DFT results

crystal, symmetry, case, theory, remark, result
Al3AsS3, Pmm2, -, r2SCAN+rVV10, -, magnetic moment per atom 0.00 μB/atom
monoclinic Mg3Se2S, "C2, monoclinic", (10-2) facet, r2SCAN+rVV10, -, ionization potential 6.39 eV
orthorhombic MgCdAsCl, "I212121, orthorhombic", -, G0W0 with spin-orbit coupling, -, computed band gap 2.33 eV
orthorhombic LiCdTeCl, "I212121, orthorhombic", -, r2SCAN+rVV10, -, formation enthalpy -1.12 eV atom⁻¹
Ti4ON3, Pm-3m, -, r²SCAN, -, bulk modulus 284 GPa
tetragonal Rb2MgHfO2F4, "P4/mmm, tetragonal", -, r²SCAN, -, average volume per atom 14.1 Å3/atom
AgTaMoS4, Pmma, -, r2SCAN+rVV10, -, bulk modulus 50 GPa
monoclinic Ti5Re2O14, "P21/c, monoclinic", (100) facet, r²SCAN, -, surface formation energy 1.18 J/m^2
K4TiSiAs4, I222, -, r2SCAN+rVV10, -, formation enthalpy -0.71 eV atom⁻¹
triclinic Cs4Zr9N12, "P-1, triclinic", -, r2SCAN+rVV10, -, average volume per atom 28.8 Å3/atom
trigonal KTh2Te2Se, "P-3m1, trigonal", (0001) facet, r²SCAN, -, workfunction 1.52 eV
trigonal NaBi12AlTe21, "P3, trigonal", -, r2SCAN+rVV10, -, average volume per atom 34.9 Å3/atom
Fe2Co4PdPt8Al, P4/mmm, (114) surface, r²SCAN, "on (114), O next to Al, H to Pt, at a higher saddle than the lowest, with the bond at 1.40 Å", H2O dissociation TS energy (r2SCAN) -0.03 eV
Hf2TlN, P63/mmc, -, r²SCAN, -, formation enthalpy -1.00 eV atom⁻¹
RbLi2Bi2SbTe3Se3, Cm, -, r2SCAN+rVV10, -, calculated density 5.50 g cm⁻³; E_hull (compound itself excluded from the hull) 51 meV per atom; energy of cohesion 2.98 eV atom⁻¹
double perovskite strontium yttrium niobate, -, interstitial Ar atom, "r2SCAN, against HSE06's band edges", -, EC − ED 2.94 eV; depth of the deepest CTL from the closest band edge 1.95 eV
orthorhombic Ba5Nb2O10, "Cmc21, orthorhombic", -, r²SCAN, -, calculated density 5.88 g cm⁻³; energy of cohesion 6.12 eV atom⁻¹
tetragonal ordered In0.5Al0.5Sb, "I-42d, tetragonal", (101) facet, r2SCAN+rVV10, -, surface formation energy 0.75 J/m^2
Y23Fe8SbO48, P1, -, r2SCANh, -, formation enthalpy -3.30 eV atom⁻¹
cubic Sc4Ge3, "I-43d, cubic", -, r²SCAN, -, rigidity modulus 55 GPa; E 137 GPa
orthorhombic yttrium oxytungstate, "P212121, orthorhombic", -, r²SCAN, -, computed minimum vertical gap between the valence and conduction bands 3.92 eV
orthorhombic BiCdZnO2(PO4), "Pnma, orthorhombic", -, r²SCAN, -, calculated density 6.49 g cm⁻³; energy of cohesion 4.38 eV atom⁻¹
tetragonal SrMg2Pt2, "I4/mmm, tetragonal", elements: metals, r²SCAN, -, lowest antisite pair formation energy 1.94 eV
orthorhombic PbCdBr4, "P212121, orthorhombic", -, "a hybrid's calculation of manganese's light (HSE06 ΔSCF on r2SCAN+U's structure, scaled to measurement)", -, Eem(Mn²⁺) 2.24 eV